Simulation summary

Compound, Symmetry, Case, Functional, Remark, Result, lab value
AgCuAs2S2, Pmn21, "(001) plane strained biaxially by +1%, remaining dimensions unchanged", DFT-LDA, -, density of states within about 0.4 eV of the Fermi level 0.091 states/eV per atom, -
RhIrO4, Pmn21, +2.25% uniaxial strain along [100], DFT (PBEsol), -, "density of states within about 0.4 eV of the Fermi level 0.516 states/eV per atom; energy relative to the unstrained cell 7.646 meV/atom; uniaxial stress, positive in tension 10.73 GPa", -
CdPbS2, P4/mmm, 2 GPa, DFT (PBE), -, lowest optical phonon at the zone centre (negative if imaginary) 33.99 cm⁻¹, -
NbWIr6, P-6m2, -2% [0001] uniaxial strain, WC, -, density of states within about 0.2 eV of the Fermi level 0.421 states/eV per atom, -
clinopyroxene magnesium metagermanate, -, +3.6% [001] uniaxial strain, DFT (PBEsol), -, volume 11.1 Å³ per atom, "unstrained MgGeO3 (C2/c): volume = 10.88 Å³/atom (293 K, diffraction)"
Tl2ClBr, Amm2, -, HSE06@PBE, -, calculated smallest direct gap 2.605 eV, -
LaTaO4, P4/mmm, on the lattice of LuTaO4, HSE06 hybrid DFT, -, calculated band gap 2.92 eV, -
sodium zinc orthosilicate, C2221, -, r2SCAN meta-GGA, doubtful, hole mass (harmonic mean over directions) 3.089 m_e, -
HfZr2TiO8, C222, ε_biax = -2% in the (001) plane, DFT (PBEsol), -, lattice constant a 5.449 Å; lattice constant b 10.18 Å; lattice constant c 5.703 Å; density 5.635 g/cm³; mean distance to the nearest neighbour 1.999 Å; shortest distance from Ti to its first shell of neighbours 1.956 Å, -
Ga6AlP3As4, R3m, ε_biax = -1% in the (0001) plane, RPBE, -, calculated band gap 1.31 eV, -
zinc-blende GaAs, F-43m, -1.5% uniaxial strain along [111], GFN1-xTB (tight binding), -, lowest optical phonon at the zone centre (negative if imaginary) 213.7 cm⁻¹, -
W2MoS3Se3, Cm, ε_biax = +0.75% in the (001) plane, optB88-vdW, -, volume 20.2 Å³ per atom, -
B2 AlPd, -, -, DFT (PBEsol), -, formation energy -0.90 eV per atom, AlPd (phase not stated): formation enthalpy = -39 kcal/mol (298 K)
Ti4MgZnS8, F-43m, -, DFT (PBEsol), -, formation energy -1.32 eV per atom, -
K3TaBi2O9, P4/mmm, -, DFT (PBEsol), -, volume 14.1 Å³ per atom, -
Zr2GaSi3, C2/m, -, PET-OMat-S (machine-learned potential), -, bulk modulus 114 GPa, -
alpha-quartz silicon(IV) oxide, -, -, DFT (PBEsol), doubtful: it includes the strain energy of another functional's geometry, energy relative to the Pna21 structure 3.25 meV/atom, -
Ir2ZnSi2, P-3m1, +0.5% biaxial strain in the (0001) plane, DFT (PBE), -, lattice constant a 4.028 Å; density 11.08 g/cm³; mean distance to the nearest neighbour 2.422 Å; shortest distance from Ir to its first shell of neighbours 2.384 Å; longest distance from Ir to its first shell of neighbours 2.574 Å; strain normal to the (0001) plane -1.062 %, -
4H-ZnS, P63mc, started as P63mc (form 2), HSEsol, -, calculated band gap 3.29 eV, band gap = 3.85 eV (4H)
Cu3N, Pm-3m, "-3.6% uniaxial strain along [001], other dimensions held", AM05, doubtful: the gap is so narrow that the bands may be crossed or inverted, calculated smallest direct gap 0.606 eV, "Cu3N (Pm-3m): smallest direct gap = 2.22 eV (film, deposited at N2 flow ratio 0.7, 5.0 Pa, Tauc plot)"
Cs2PbCl3I3, R3m, -, DFT (PBE), doubtful: it includes the strain energy of another functional's geometry, formation energy -1.15 eV per atom, -
PdZnAl6, Pmmm, -, DFT (PBEsol), -, lattice constant a 2.860 Å; lattice constant b 5.595 Å; lattice constant c 7.704 Å; density 4.494 g/cm³; mean distance to the nearest neighbour 2.713 Å; shortest distance from Pd to its first shell of neighbours 2.682 Å, -
Ti4ZnSnN2, P-6m2, -, DFT-LDA, -, formation energy -1.29 eV per atom, -
BaSrHfZrO6, Pmmm, -, HSE06@PBE, -, calculated smallest direct gap 5.329 eV, -